DFT results

| compound | symmetry | system | theory | remark | result | lab value |
|---|---|---|---|---|---|---|
| elemental fluorine (F) | R-3m | - | DFT-LDA | without LO-TO splitting | highest phonon wavenumber at q = 0 (without LO–TO splitting) 990 cm^-1 | - |
| B3 beryllium selenide | - | under +3.38% shear between [001] and [110] | DSH | - | computed minimum direct band gap 5.624 eV | unstrained BeSe (zincblende, F-43m): smallest direct gap 5.5 eV (direct gap at zone centre) |
| BaSrCaB2O6 | Cm | - | SevenNet-0 (machine-learned potential) | - | K_0 77 GPa | - |
| In2Ga2P3As | R3m | - | DFT-LDA | - | formation energy -0.26 eV atom⁻¹ | - |
| BaSr2ZnSi2O8 | P-3m1 | -0.75% (11-20) biaxial strain | hybrid DFT (HSE06) | - | computed minimum direct band gap 6.564 eV | - |
| L10 NiFe | P4/mmm | +1.5% biaxial strain in the (110) plane, other dimensions held | HSE03 | - | density of states within about 0.2 eV of the Fermi energy 0.385 states/eV per atom; spin polarisation in the vicinity of the Fermi level -41.97 %; highest spin moment of any atom 3.418 μ_B; energy difference ΔE with respect to the unstrained lattice 16.98 meV per atom; average in-plane stress (σ_xx + σ_yy)/2 (tensile > 0) 3.616 GPa | unstrained NiFe (alloy, Fm-3m): ordered moment 2.6 μB (for Fe, neutron diffuse scattering) |
| HfNbTi2C4 | P2/m | - | DFT (PBEsol) | - | lowest optical phonon frequency at Γ (imaginary shown as negative) 168.2 cm^-1; EPC constant λ 0.405; electron mean free path λ (300 K) 8.427 nm | - |
| TiMo2Ga9 | Fmmm | on the lattice of TiMo2Al9 | DFT (r2SCAN) | - | mean NN distance 2.662 Å; mean bond length between the Ga site and its 12 nearest neighbours 2.777 Å | - |
| ordered Sn0.875Si0.125 | P-43m | - | hybrid DFT (HSE06) | - | computed bandgap 0.00 eV | - |
| Hf2IrCu intermetallic | Fm-3m | - | r2SCAN+rVV10 | - | cell volume per atom 16.9 Å3/atom | - |
| K2AgI2Br | Immm | - | DFT (PBEsol) | - | computed minimum direct band gap 2.187 eV | - |
| RbPtO6I | P312 | -0.8% (11-20) biaxial strain | vdW-DF | - | cell volume per atom 18.0 Å3/atom | - |